First-principles data

Compound; Space group; Case; experimental value; Theory; Remark; Result
ordered GaTe0.5S0.5; R3m; pressure: 1 GPa; -; LDA; -; calculated Eg (direct) 0.560 eV
GaIn3Mg2O8; R-3m; -; -; PBEsol; -; formation energy -1.98 eV atom⁻¹
strontiofluorite (strontium fluoride); -; -; thermal conductivity 9.035 W/(m K) (300 K); r2SCAN; doubtful: two programs disagree under PBEsol; "average κL at 300 K 10.70 W/(m K); directionally averaged lattice thermal conductivity at 300 K without isotope scattering 10.72 W/(m K)"
AgAl3As2Se2; P-4m2; -; -; SevenNet-l3i5 (machine-learned potential); -; bulk elastic modulus 56 GPa